Simulation summary

Within LDA (VWN), cubic Ta<sub>3</sub>Ni intermetallic (space group Pm-3n, No. 223) (on the lattice of Ta3Ru) (remark: doubtful: the average over energy may be far from the value at the Fermi level itself, and can even change the other way) is found to have a density of states N(E) averaged over approximately E<sub>F</sub> ± 0.2 eV of 1.032 states/eV per atom.
hexagonal MnAl<sub>6</sub>Ge<sub>2</sub> (manganese aluminum germanide) (space group P-62m, No. 189) (on the lattice of MnAl6Sn2) was studied in PBEsol, where its density of states N(E) averaged over approximately E<sub>F</sub> ± 0.2 eV equals 0.351 states/eV per atom, its spin polarization ratio near the Fermi energy equals 6.94 %, its maximum spin magnetic moment on a single atom equals 0.703 μ_B, its magnetocrystalline anisotropy energy (positive for an easy axis) equals 0.003 meV per atom, its MAE per unit volume (positive for easy-axis anisotropy) equals 0.027 MJ/m³ and its orbital magnetic moment of the most magnetic element equals 0.003 μ_B.
tetragonal Cu<sub>4</sub>NiCd intermetallic (space group P4/mmm, No. 123) was studied in r2SCAN, where its density of states N(E) averaged over approximately E<sub>F</sub> ± 0.2 eV equals 0.331 states/eV per atom.
orthorhombic Ir<sub>7</sub>Pt intermetallic (space group Fmm2, No. 42) (+1.5% uniaxial strain along [001]) was studied in PBEsol, where its density of states N(E) averaged over approximately E<sub>F</sub> ± 0.2 eV equals 1.278 states/eV per atom, its strain energy equals 4.747 meV per atom and its σ (uniaxial, tension positive) equals 6.849 GPa.
Within rVV10, orthorhombic In<sub>2</sub>NiIr<sub>2</sub>Zr<sub>3</sub>Mg (space group Amm2, No. 38) is found to have a density of states N(E) averaged over approximately E<sub>F</sub> ± 0.2 eV of 0.624 states/eV per atom.
Within BEEF-vdW, tetragonal FePd<sub>4</sub>Ni<sub>4</sub> intermetallic (space group I4/mmm, No. 139) (+3% biaxial strain in the (110) plane) is found to have a density of states N(E) averaged over approximately E<sub>F</sub> ± 0.2 eV of 1.056 states/eV per atom, a spin polarization ratio near the Fermi energy of -72.19 % and a maximum spin magnetic moment on a single atom of 3.163 μ_B.
tetragonal thallium monotelluride (space group I4/mcm, No. 140) (on the lattice of TlSe) was studied in r2SCAN, where its density of states N(E) averaged over approximately E<sub>F</sub> ± 0.2 eV equals 0.126 states/eV per atom.
orthorhombic SrIr<sub>2</sub>B<sub>2</sub> (strontium iridium boride) (space group Fddd, No. 70) was studied in vdW-DF3-opt2, where its density of states N(E) averaged over approximately E<sub>F</sub> ± 0.2 eV equals 0.177 states/eV per atom.
Within vdW-DF3-opt1, Sr2Rh2GeSi (space group P4mm) (-3% biaxial strain in the (001) plane, other dimensions held) (remark: doubtful: it relaxed to a cell whose proportions differ from the given one's by over 8%) is found to have a density of states N(E) averaged over approximately E<sub>F</sub> ± 0.2 eV of 0.548 states/eV per atom, a strain energy of 24.56 meV per atom and an average in-plane stress (tensile positive) of -5.960 GPa.
When unstrained Mn3Si (Fm-3m) is measured, the ordered moment is 0.19 μB (single crystal, for Mn, single-crystal neutron diffraction). Heusler-type trimanganese silicide (+0.5% biaxial strain in the (001) plane) was studied in PBEsol (remark: doubtful), where its density of states N(E) averaged over approximately E<sub>F</sub> ± 0.2 eV equals 0.976 states/eV per atom, its average band velocity magnitude at E<sub>F</sub> equals 1.792 10⁵ m/s, its spin polarization ratio near the Fermi energy equals 74.57 %, its maximum spin magnetic moment on a single atom equals 2.264 μ_B, its strain energy equals 0.423 meV per atom and its average in-plane stress (tensile positive) equals 1.474 GPa.
Within vdW-DF-cx, orthorhombic In<sub>3</sub>S<sub>4</sub> (indium sulfide) (space group Cmmm, No. 65) (-1% uniaxial strain along [010]) is found to have a density of states N(E) averaged over approximately E<sub>F</sub> ± 0.2 eV of 0.139 states/eV per atom and a σ (uniaxial, tension positive) of -1.042 GPa.
Within WC, cubic RbKHgSb (rubidium potassium mercury antimonide) (space group F-43m, No. 216) is found to have a density of states N(E) averaged over approximately E<sub>F</sub> ± 0.2 eV of 0.547 states/eV per atom and an average band velocity magnitude at E<sub>F</sub> of 3.658 10⁵ m/s.
Within r2SCAN, tetragonal Nb<sub>4</sub>CrCuB<sub>4</sub> (niobium chromium copper boride) (space group P4/m, No. 83) is found to have a density of states N(E) averaged over approximately E<sub>F</sub> ± 0.2 eV of 0.223 states/eV per atom.
tetragonal RhNi<sub>4</sub> intermetallic (space group I4/mmm, No. 139) (+2% biaxial strain in the (001) plane, other dimensions held) was studied in rVV10, where its density of states N(E) averaged over approximately E<sub>F</sub> ± 0.2 eV equals 1.631 states/eV per atom, its spin polarization ratio near the Fermi energy equals -65.07 %, its maximum spin magnetic moment on a single atom equals 0.792 μ_B, its orbital magnetic moment of the most magnetic element equals 0.066 μ_B, its strain energy equals 12.43 meV per atom and its average in-plane stress (tensile positive) equals 7.796 GPa.
AlNb<sub>2</sub>C MAX phase (space group P6<sub>3</sub>/mmc, No. 194) (+3.6% uniaxial strain along [11-20]) was studied in MS-PBEl, where its density of states N(E) averaged over approximately E<sub>F</sub> ± 0.2 eV equals 0.392 states/eV per atom.
FeSi (space group Pm-3m) (+0.5% biaxial strain in the (111) plane) was studied in HSE06 (remark: doubtful: the k-mesh, or the interpolation on it, may be too coarse), where its density of states N(E) averaged over approximately E<sub>F</sub> ± 0.2 eV equals 0.047 states/eV per atom.
Ru4Pd5 (space group I4/mmm) was studied in GAM, where its density of states N(E) averaged over approximately E<sub>F</sub> ± 0.2 eV equals 1.588 states/eV per atom.
Within r2SCAN, cubic AuPbSb (gold lead antimonide) (space group F-43m, No. 216) is found to have a density of states N(E) averaged over approximately E<sub>F</sub> ± 0.2 eV of 0.255 states/eV per atom and an average band velocity magnitude at E<sub>F</sub> of 6.951 10⁵ m/s.
Hf3S4SeTe (space group P3m1) (-0.8% biaxial strain in the (0001) plane) was studied in r2SCAN+D3(BJ), where its density of states N(E) averaged over approximately E<sub>F</sub> ± 0.2 eV equals 0.178 states/eV per atom, its strain energy equals 1.340 meV per atom and its average in-plane stress (tensile positive) equals -1.082 GPa.
monoclinic PtPdSi<sub>2</sub> (platinum palladium silicide) (space group P2<sub>1</sub>/m, No. 11) (-3% biaxial strain in the (100) plane, other dimensions held) was studied in PBEsol, where its density of states N(E) averaged over approximately E<sub>F</sub> ± 0.2 eV equals 0.234 states/eV per atom, its strain energy equals 38.50 meV per atom and its average in-plane stress (tensile positive) equals -15.02 GPa.
Within TM, tetragonal Ti<sub>2</sub>ZnGa intermetallic (space group P4/mmm, No. 123) (+1.2% biaxial strain in the (001) plane) is found to have a density of states N(E) averaged over approximately E<sub>F</sub> ± 0.2 eV of 0.874 states/eV per atom, an average band velocity magnitude at E<sub>F</sub> of 2.419 10⁵ m/s, a strain energy of 0.798 meV per atom and an average in-plane stress (tensile positive) of 0.905 GPa.
tetragonal La<sub>2</sub>FeIr<sub>4</sub>Si<sub>3</sub> (lanthanum iron iridium silicide) (space group P-4m2, No. 115) was studied in r2SCAN (remark: not the ground state), where its density of states N(E) averaged over approximately E<sub>F</sub> ± 0.2 eV equals 0.558 states/eV per atom, its spin polarization ratio near the Fermi energy equals -23.82 %, its Voigt–Reuss–Hill shear modulus equals 69.97 GPa, its polycrystalline Young's modulus (Hill) equals 184.8 GPa, its c<sub>11</sub> equals 257.0 GPa and its c<sub>12</sub> equals 135.1 GPa.
Within r2SCAN, A15 SnTa<sub>3</sub> (+2% uniaxial strain along [111]) is found to have a density of states N(E) averaged over approximately E<sub>F</sub> ± 0.2 eV of 1.026 states/eV per atom, a strain energy of 1.846 meV per atom and a σ (uniaxial, tension positive) of 1.444 GPa.
tetragonal CaNiSn intermetallic (space group P4/nmm, No. 129) was studied in PBEsol+SOC, where its density of states N(E) averaged over approximately E<sub>F</sub> ± 0.2 eV equals 0.735 states/eV per atom.